MS2 run on Cs2Ba3(P2O7)2 [P2_12_12_1] finished: formation enthalpy = -2.71 eV/atom
HSE06, corrected for spin-orbit coupling run on Tl2BiP2S7 [C2/c] finished: formation enthalpy = -0.38 eV/atom
BLYP run on hexagonal tantalum diboride finished: formation enthalpy = -0.49 eV/atom; vs measured: formation enthalpy -209.3 kJ/mol (298 K)
r²SCAN, corrected for spin-orbit coupling run on rhombohedral antimony(III) iodide finished: formation enthalpy = -0.37 eV/atom; vs measured: formation enthalpy -100.4 kJ/mol (hexagonal, 298 K)
SCAN run on LiSrBO3 [P2_1/c] finished: formation enthalpy = -2.88 eV/atom
DFT-r2SCAN run on monoclinic Cu6Sn5 finished: formation enthalpy = 0.02 eV/atom; vs measured: formation enthalpy -77.4 kJ/mol, or -0.07293 eV/atom (η', 298 K)
rev-vdW-DF2 run on Na2ZnGe2S6 [Cc] finished: formation enthalpy = -0.75 eV/atom
HSEsol run on intermetallic La3Ni [Pnma] finished: formation enthalpy = -0.18 eV/atom; vs measured: formation enthalpy -52.1 kJ/mol
optB88-vdW run on olivine-type lithium nickel phosphate finished: formation enthalpy = -2.04 eV/atom
r²SCAN0 run on Cs2ZnGe3S8 [P21/c] (remark: it relaxed far from the starting structure) finished: formation enthalpy = -0.91 eV/atom
vdW-DF2 run on h-holmium manganite finished: formation enthalpy = -3.03 eV/atom
r²SCAN0 run on cubic lutetium dihydride finished: formation enthalpy = -0.78 eV/atom; vs measured: formation enthalpy -208 kJ/mol
PET-MAD (a learned potential that was trained on r²SCAN), at its own relaxed structure and not DFT's run on intermetallic PdGa [P2_13] finished: formation enthalpy = -0.67 eV/atom; vs measured: formation enthalpy -143 kJ/mol, or -0.742 eV per atom (give or take 0.024, by high-temperature direct synthesis calorimetry)
rev-vdW-DF2 run on cotunnite-type calcium dihydride finished: formation enthalpy = -0.65 eV/atom; vs measured: formation enthalpy -181.5 kJ/mol (orthorhombic)
BEEF-vdW, with its ensemble's spread run on dicesium chromate (Cs2CrO4) [Pnma] finished: formation enthalpy = -2.11 eV/atom; vs measured: formation enthalpy -1429 kJ/mol (orthorhombic)
rev-vdW-DF2 run on farringtonite magnesium orthophosphate [P2_1/c] finished: formation enthalpy = -2.75 eV/atom; vs measured: formation enthalpy -3780.7 kJ/mol (farringtonite, 298 K)
DFT-PBEsol run on intermetallic ScCo2 [Fd-3m] finished: formation enthalpy = -0.37 eV/atom; vs measured: formation enthalpy -97.5 kJ/mol, or -0.337 eV per atom (give or take 0.022, by direct synthesis calorimetry)
DFT-PBEsol run on half-Heusler DyNiSb finished: formation enthalpy = -0.95 eV/atom
r²SCAN+D4 run on cubic CaZrO3 [Pm-3m] finished: formation enthalpy = -3.44 eV/atom; vs measured: CaZrO3 (Pnma): formation enthalpy -1765.2 kJ/mol (298 K)
r²SCAN+rVV10 run on stannic fluoride (SnF4) [I4/mmm] finished: formation enthalpy = -2.67 eV/atom; vs measured: formation enthalpy -1188 kJ/mol (298.15 K)
optB86b-vdW run on pyrite-type zinc disulfide finished: formation enthalpy = -0.46 eV/atom
HSEsol run on dibarium titanate (Ba2TiO4) [P2_1/c] finished: formation enthalpy = -3.19 eV/atom; vs measured: formation enthalpy -2243 kJ/mol, or -3.321 eV per atom
B3LYP run on mixed-valence perovskite CsAuCl3 finished: formation enthalpy = -1.19 eV/atom
revPBE+D3 run on spinel CdFe2O4 [Fd-3m] finished: formation enthalpy = -1.08 eV/atom; vs measured: formation enthalpy -1069.8 kJ/mol